Computed values

Compound	Space group	System	Method	Remark	Maximum zone-center phonon frequency (no LO-TO splitting) [cm⁻¹]	experiment
monoclinic ScLiN2Cl2	P2_1/c	-	PET-MAD-S 1.6 (machine-learned potential)	without LO-TO splitting	1836	-
monoclinic CoFeB	Cm	-	PET-OMat-S (machine-learned potential)	without LO-TO splitting	547	-
cubic strontium fluoride	-	(110)-plane biaxial strain: -1%	PBE+D3(BJ)+SOC	without LO-TO splitting	304	unstrained SrF2 (fluorite, Fm-3m): highest zone-centre phonon 383 cm⁻¹ (300 K)
ScInN2	P3m1	+1.5% biaxial strain in the (0001) plane, other dimensions held	DFT-PBEsol	without LO-TO splitting	540	-
zinc-blende gallium arsenide	F-43m	-	GFN1-xTB (tight binding)	without LO-TO splitting	213	highest zone-centre phonon 269 cm⁻¹ (far-infrared ellipsometry)
β-magnesium chloride	-	biaxially strained by +1.5% in the (0001) plane, cell otherwise fixed	PET-OMat-S+D3(BJ) (machine-learned potential)	without LO-TO splitting	335	-
orthorhombic ZrNb3O8	Cmmm	-	SevenNet-l3i5 (machine-learned potential)	without LO-TO splitting	558	-
gallium selenide	-	isolated sheet, strained +1.5% along both in-plane axes	DFT-r2SCAN	without LO-TO splitting	303	-
SiH	P-3m1	-3% biaxial strain in the (0001) plane, other dimensions held	r²SCAN+D3(BJ)	without LO-TO splitting	2220	-
4H-silicon carbide	P6_3mc	uniaxial strain ∥ [0001]: -0.8%	GFN1-xTB (tight binding)	without LO-TO splitting	771	unstrained SiC (3C (zinc blende), F-43m): highest zone-centre phonon 797.5 cm⁻¹ (292 K, FTIR reflectance)
wurtzite indium antimonide	-	-	r²SCAN+rVV10	without LO-TO splitting	180	InSb (zincblende, F-43m): highest zone-centre phonon 179.6 cm⁻¹ (300 K, polarized micro-Raman)
GeSi7	Pmm2	+3% shear strain between [100] and [010]	DFT-r2SCAN	without LO-TO splitting	511	-
trigonal GaInPAs	P3m1	(0001)-plane biaxial strain: -2.4%	PBEsol+D3	without LO-TO splitting	342	-
cubic AlTi3N	Pm-3m	-	DFT-PBEsol	without LO-TO splitting	649	-
orthorhombic Ti2Ba2O5S	Pmm2	-	MACE-MPA-0 (machine-learned potential)	without LO-TO splitting	720	-
trigonal Be2CaAs2	P-3m1	uniaxial strain ∥ [0001]: +2%	DFT-r2SCAN	without LO-TO splitting	462	-
tetragonal VTaC2	P4/mmm	-	PET-OMat-S (machine-learned potential)	without LO-TO splitting	674	-
monoclinic Cu4ClI3	Cm	-	GFN1-xTB (tight binding)	without LO-TO splitting	216	-
monoclinic In4ZnGeN6	Cm	-	SevenNet-0 (machine-learned potential)	without LO-TO splitting	603	-
tetragonal SnRbBr2I	P4/mmm	-	PET-OMAD-S (machine-learned potential)	without LO-TO splitting	75	-
tetragonal Co2RhTa	P4/mmm	-	DFT-PBE	without LO-TO splitting	247	-
orthorhombic Cu2CsBr3	Cmcm	under 1 GPa	DFT-PBEsol	without LO-TO splitting	201	-
wurtzite indium phosphide	P6_3mc	-	SevenNet-l3i5 (machine-learned potential)	without LO-TO splitting	332	InP (zinc blende, F-43m): highest zone-centre phonon 305 cm⁻¹ (single crystal, 300 K, Raman scattering)
MgY2Te4	P-6m2	-	DFT-PBE	without LO-TO splitting	238	-